First-principles data

Task: estimate the r2SCAN+rVV10 result for MoOBr₃ (space group P4₂nm).
Answer: largest atomic moment 0.38 μB, magnetisation 0.00 T and lead of parallel spins over the best other order -3 meV per magnetic atom

Task: estimate the r²SCAN result for WIr (space group P4/mmm).
Answer: formation energy -0.29 eV per atom

Q: What does r²SCAN give for IOF₃ (space group Cm)?
A: The density is 4.15 g/cm³, the energy above competing phases is 30 meV/atom and the cohesive energy is 2.60 eV/atom.

Task: estimate the r²SCAN result for CrTiN₂ (space group R3̄m).
Answer: net magnetic moment 0.51 μB per atom

Task: estimate the r2SCAN+rVV10 result for Rb₂MoO₂S₂ (space group C2/c).
Answer: volume 24.5 Å³ per atom

Task: estimate the HSE06 result for low-pressure Mg₃BN₃.
Answer: calculated band gap 2.53 eV

Q: What does r2SCAN+rVV10 give for RbBi2CuSe3S (space group Cmcm)?
A: The volume is 27.0 Å³ per atom.

Q: What does PBE+U give for FeVO₄-II?
A: The volume is 12.4 Å³ per atom.
In experiments on it, the volume is 11.86 Å³/atom (diffraction).

Q: What does r2SCAN+rVV10 give for Rb₂Ag₂SiTe₄ (space group Ibam)?
A: The lowest optical vibration at Γ is 20 cm⁻¹ and the highest vibration at Γ, with the longitudinal shift is 369 cm⁻¹.

Q: What does HSE06 give for PbPtO4 (space group P21/m)?
A: The volume is 13.1 Å³ per atom.

Q: What does r2SCAN+rVV10 give for EuSnBi (space group I41/amd)?
A: The bulk modulus is 47 GPa.

Q: What does r2SCAN+U give for EuAl₂C₂ (space group P3̄m1)?
A: The energy of the trivalent state above the divalent one is 0.30 eV per ion and the shrinkage in volume from the divalent to the trivalent state is 4.9 %.